Calculated properties

GGA-PBEsol gives SnGeSe4 in C2 (-3% uniaxial strain along [100]) a lowest zone-center optical phonon frequency (negative if imaginary) of 38.18 cm-1.
GGA-PBEsol predicts that Na₃TeO₃F₃ in R3 has a lowest zone-center optical phonon frequency (negative if imaginary) of 123.2 cm-1, an orientationally averaged electronic relative permittivity ε_r,∞ of 2.508, an isotropically averaged refractive index n(λ → ∞) of 1.584 and a n_e − n_o of -0.021.
GGA-PBEsol gives Ag₃PS₄ in Pmn2₁ ((100)-plane biaxial strain: -1%) a lowest zone-center optical phonon frequency (negative if imaginary) of 26.82 cm-1.
r²SCAN predicts that YInS2 in R-3m (on the lattice of ScInS2) has a lowest zone-center optical phonon frequency (negative if imaginary) of 57.70 cm-1.
GGA-PBEsol predicts that CrNiSe₂ in P3̄1m (lattice fixed to that of TiCrSe₂) has a lowest zone-center optical phonon frequency (negative if imaginary) of 33.19 cm-1.
DFT-LDA gives Ti₂Pt₂GeC in R3m a lowest zone-center optical phonon frequency (negative if imaginary) of 62.65 cm-1.
PET-OMat-S (machine-learned potential) gives Al₄PAsSb₂ in Pmm2 a lowest zone-center optical phonon frequency (negative if imaginary) of 57.66 cm-1, an average lattice thermal conductivity at 300 K of 20.26 W/(m·K) and a directionally averaged lattice thermal conductivity at 300 K without isotope scattering of 20.48 W/(m·K).
HSE predicts that Ga₂Se₂Te in I4₁md ((110)-plane biaxial strain: -4.5%) has a lowest zone-center optical phonon frequency (negative if imaginary) of 44.02 cm-1.
GGA-PBEsol gives Ag₂CuAsTe₄ in I4̄ a lowest zone-center optical phonon frequency (negative if imaginary) of 28.51 cm-1.
Experiment gives unstrained Li2O (Fm-3m) an electronic permittivity of 2.68 (infrared reflectivity). Experiment gives unstrained Li2O (cubic, Fm-3m) a refractive index of 1.644 (at 589 nm, 298 K). r²SCAN gives anticotunnite Li₂O ((001)-plane biaxial strain: -2.4%) a lowest zone-center optical phonon frequency (negative if imaginary) of 156.6 cm-1, an orientationally averaged electronic relative permittivity ε_r,∞ of 2.863 and an isotropically averaged refractive index n(λ → ∞) of 1.692.
HSE predicts that MoWAl in Cmcm has a lowest zone-center optical phonon frequency (negative if imaginary) of -53.34 cm-1.
MACE-MPA-0 (machine-learned potential) predicts that Pd₂AuZn₆ in P6̄2m has a lowest zone-center optical phonon frequency (negative if imaginary) of 30.64 cm-1.
BEEF-vdW predicts that MgCeCo₂P₂ in P3̄m1 has a lowest zone-center optical phonon frequency (negative if imaginary) of 110.8 cm-1.
r²SCAN predicts that Rb₄LiI₅ in R3̄m has a lowest zone-center optical phonon frequency (negative if imaginary) of -93.99 cm-1, an orientationally averaged electronic relative permittivity ε_r,∞ of 2.814, an isotropically averaged refractive index n(λ → ∞) of 1.677 and a n_e − n_o of 0.003.
HSE gives MgLa2SnO6 in R-3 a lowest zone-center optical phonon frequency (negative if imaginary) of -40.07 cm-1.
GGA-PBEsol gives In5PAs2Sb2 in C2/m (+6.75% shear strain between [001] and [010]) a lowest zone-center optical phonon frequency (negative if imaginary) of 27.03 cm-1.
MACE-MPA-0 (machine-learned potential) predicts that HfNi₄ in I4/m has a lowest zone-center optical phonon frequency (negative if imaginary) of 111.0 cm-1.
PET-OMat-S (machine-learned potential) predicts that NbW₂Au₃ in P4/mmm has a lowest zone-center optical phonon frequency (negative if imaginary) of 57.09 cm-1.
r²SCAN predicts that BaPbCdO₂Br₂ in Cm has a lowest zone-center optical phonon frequency (negative if imaginary) of 54.21 cm-1.
When Mo0.6Ta0.4 (alloy, Im-3m) is measured, the resistivity is 21.2 μΩ cm (273 K, dc four-probe). GGA-PBEsol predicts that Ta₂Mo₃ in I4/mmm has a lowest zone-center optical phonon frequency (negative if imaginary) of 92.74 cm-1, a phonon-limited in-plane resistivity ρ_ab at 300 K of 4.843 μΩ cm, a phonon contribution to the c-axis resistivity at 300 K of 6.036 μΩ cm, an electron-phonon interaction constant lambda of 0.303 and an electron MFP at 300 K of 16.73 nm.
PET-OMAD-S (machine-learned potential) gives SrYAl₄ in F4̄3m ((110)-plane biaxial strain: -1%) a lowest zone-center optical phonon frequency (negative if imaginary) of 129.3 cm-1.
CAM-B3LYP gives BiVO₄ in I4₁/a (lattice fixed to that of InVO₄) a lowest zone-center optical phonon frequency (negative if imaginary) of 83.37 cm-1.
r²SCAN predicts that BaBO₃ in P1 has a lowest zone-center optical phonon frequency (negative if imaginary) of 50.73 cm-1, an orientationally averaged electronic relative permittivity ε_r,∞ of 2.792 and an isotropically averaged refractive index n(λ → ∞) of 1.671.
r2SCAN+D3(BJ)-ATM gives AgRhS₂ in P3̄m1 (lattice fixed to that of NaRhS₂) a lowest zone-center optical phonon frequency (negative if imaginary) of 10.91 cm-1.
HSE predicts that TaAl₂ in Cmmm has a lowest zone-center optical phonon frequency (negative if imaginary) of 129.9 cm-1.
r²SCAN predicts that Al₂B₂P₃As in P3m1 (+3% shear deformation between [0001] and [112̄0]) has a lowest zone-center optical phonon frequency (negative if imaginary) of 69.26 cm-1.
MACE-MPA-0 (machine-learned potential) gives Li₂BaCaAs₂ in P3̄m1 (lattice fixed to that of Li₂BaCaP₂) a lowest zone-center optical phonon frequency (negative if imaginary) of 84.86 cm-1.
GGA-PBEsol predicts that InGa₃As₂Sb₂ in R3m (lattice fixed to that of InAl₃As₂Sb₂) has a lowest zone-center optical phonon frequency (negative if imaginary) of 35.85 cm-1.
PET-MAD-S 1.6 (machine-learned potential) predicts that Pt2AgAu in P2/m (+2% biaxial strain in the (001) plane, other dimensions held) has a lowest zone-center optical phonon frequency (negative if imaginary) of 64.14 cm-1.
r²SCAN predicts that Hf₂NbIrO₈ in Cmm2 has a lowest zone-center optical phonon frequency (negative if imaginary) of 64.24 cm-1, an average lattice thermal conductivity at 300 K of 8.124 W/(m·K) and a directionally averaged lattice thermal conductivity at 300 K without isotope scattering of 8.144 W/(m·K).
r²SCAN gives NiSiO₃ in R3̄ (under uniaxial strain of -2.25% in the [0001] direction, other dimensions fixed) a lowest zone-center optical phonon frequency (negative if imaginary) of 219.5 cm-1.
PET-OMat-S (machine-learned potential) predicts that In₂Al₂As₃Bi in Pmm2 has a lowest zone-center optical phonon frequency (negative if imaginary) of 34.18 cm-1, an average lattice thermal conductivity at 300 K of 6.103 W/(m·K) and a directionally averaged lattice thermal conductivity at 300 K without isotope scattering of 6.108 W/(m·K).